{"formula": "CdSb (cadmium monoantimonide)", "sg": "No. 61", "xc": "MACE-MPA-0 (a learned potential that was trained on PBE), at its own relaxed structure and not DFT's", "average volume per atom [A^3/atom]": 30.3, "lab value": "volume = 28.46 Å³/atom (diffraction)"}
{"formula": "K3B6O10Cl (KBOC)", "sg": "No. 160", "xc": "HSE06 hybrid DFT", "average volume per atom [A^3/atom]": 13.1, "lab value": "volume = 12.91 Å³/atom (293 K, diffraction)"}
{"formula": "NaBH4 (sodium tetrahydridoborate)", "sg": "No. 137", "xc": "rVV10", "average volume per atom [A^3/atom]": 8.9}
{"formula": "skutterudite rhodium triantimonide", "xc": "PBE0", "average volume per atom [A^3/atom]": 24.7, "lab value": "volume = 24.59 Å³/atom (diffraction)"}
{"formula": "LiBaB9O15", "sg": "R-3c", "xc": "r²SCAN0", "average volume per atom [A^3/atom]": 11.3, "lab value": "volume = 11.37 Å³/atom (293 K, diffraction)"}
{"formula": "FeSi-type RuGe", "xc": "HSE06 hybrid DFT", "average volume per atom [A^3/atom]": 14.1}
{"formula": "LiClO4 (lithium perchlorate)", "sg": "No. 62", "xc": "r2SCAN meta-GGA", "average volume per atom [A^3/atom]": 11.8, "lab value": "volume = 12.05 Å³/atom (diffraction)"}
{"formula": "CsMnBr3", "sg": "P63/mmc", "xc": "r²SCANh", "average volume per atom [A^3/atom]": 33.2, "lab value": "volume = 32.76 Å³/atom (diffraction)"}
{"formula": "K2Cd(CN)4", "sg": "Fd-3m", "xc": "r²SCAN+D4", "average volume per atom [A^3/atom]": 23.9, "lab value": "volume = 24.06 Å³/atom (diffraction)"}
{"formula": "beta-magnesium molybdate", "xc": "revPBE", "average volume per atom [A^3/atom]": 14.3, "lab value": "volume = 13.23 Å³/atom (293 K, diffraction)"}
{"formula": "Sm2Mn3Sb4S12", "sg": "No. 12", "xc": "r²SCAN+rVV10", "average volume per atom [A^3/atom]": 21.6, "lab value": "volume = 22.05 Å³/atom (293 K, diffraction)"}
{"formula": "PbFCl-type bismuth(III) oxybromide", "xc": "optB86b-vdW", "average volume per atom [A^3/atom]": 21.2, "lab value": "volume = 20.64 Å³/atom (diffraction)"}
{"formula": "Ba3Tb2P4S16", "sg": "No. 60", "xc": "revPBE", "average volume per atom [A^3/atom]": 27.4, "lab value": "volume = 24.74 Å³/atom (293 K, diffraction)"}
{"formula": "zircon-type ytterbium vanadate", "xc": "r²SCAN+D3", "average volume per atom [A^3/atom]": 12.8, "lab value": "volume = 12.87 Å³/atom (diffraction)"}
{"formula": "Bi2I4O13", "sg": "No. 19", "xc": "HSEsol", "average volume per atom [A^3/atom]": 15.3, "lab value": "volume = 15.62 Å³/atom (163 K, diffraction)"}
{"formula": "chalcopyrite silver gallium disulfide", "xc": "DFT (PBE)", "average volume per atom [A^3/atom]": 22.1, "lab value": "volume = 21.30 Å³/atom (diffraction)"}
{"formula": "LiOH (anhydrous lithium hydroxide)", "sg": "No. 129", "xc": "revPBE+D3", "average volume per atom [A^3/atom]": 8.1, "lab value": "volume = 9.08 Å³/atom (diffraction)"}
{"formula": "α-alane (aluminum trihydride)", "xc": "DFT (PBE)", "average volume per atom [A^3/atom]": 8.6, "lab value": "AlH3 (Pnnm): volume = 9.52 Å³/atom (293 K, diffraction)"}
{"formula": "SrGa2O4 (strontium gallate)", "sg": "No. 14", "xc": "r2SCAN meta-GGA", "average volume per atom [A^3/atom]": 14.3, "lab value": "volume = 14.42 Å³/atom (diffraction)"}
{"formula": "KV2O4(IO3)3", "sg": "No. 46", "xc": "DFT (PBEsol)", "average volume per atom [A^3/atom]": 14.5, "lab value": "volume = 15.30 Å³/atom (293 K, diffraction)"}
{"formula": "Ce2O3", "sg": "P-3m1", "xc": "r²SCANh", "average volume per atom [A^3/atom]": 15.8, "lab value": "Ce2O3 (P321): volume = 15.80 Å³/atom (diffraction)"}
{"formula": "bismuthinite (bismuth sulphide)", "sg": "No. 62", "xc": "LAK", "average volume per atom [A^3/atom]": 28.1, "lab value": "volume = 25.36 Å³/atom (diffraction)"}
{"formula": "Heusler Rh2CuSn", "sg": "No. 225", "xc": "BEEF-vdW", "average volume per atom [A^3/atom]": 15.3, "lab value": "volume = 14.51 Å³/atom (diffraction)"}
{"formula": "MgBr2 (magnesium dibromide)", "sg": "No. 164", "xc": "r2SCAN meta-GGA", "average volume per atom [A^3/atom]": 27.8}
{"formula": "hexagonal Na3Sb", "sg": "P63/mmc", "xc": "MS2", "average volume per atom [A^3/atom]": 29.0, "lab value": "volume = 29.48 Å³/atom (diffraction)"}
{"formula": "ZrSeS", "sg": "No. 156", "xc": "BLYP", "remark": "it relaxed far from the starting structure", "average volume per atom [A^3/atom]": 46.7}
{"formula": "KAg2SbS3", "sg": "No. 2", "xc": "HSE06 hybrid DFT", "average volume per atom [A^3/atom]": 25.7, "lab value": "volume = 24.70 Å³/atom (293 K, diffraction)"}
{"formula": "TaCl5 (tantalum(V) chloride)", "sg": "No. 12", "xc": "DFT (PBEsol)", "average volume per atom [A^3/atom]": 29.6, "lab value": "volume = 26.38 Å³/atom (193 K, diffraction)"}
{"formula": "Cs5P5Se12", "sg": "P-4", "xc": "r²SCAN0", "average volume per atom [A^3/atom]": 34.7, "lab value": "volume = 33.46 Å³/atom (292 K, diffraction)"}
{"formula": "AlB2-type thorium disilicide", "xc": "rev-vdW-DF2", "average volume per atom [A^3/atom]": 20.4, "lab value": "volume = 19.35 Å³/atom (diffraction)"}
{"formula": "Na2Be4(B2O5)(BO3)2", "sg": "No. 1", "xc": "revTPSS", "average volume per atom [A^3/atom]": 9.8}
{"formula": "Ni2TiIn", "sg": "Fm-3m", "xc": "vdW-DF-cx", "average volume per atom [A^3/atom]": 13.8}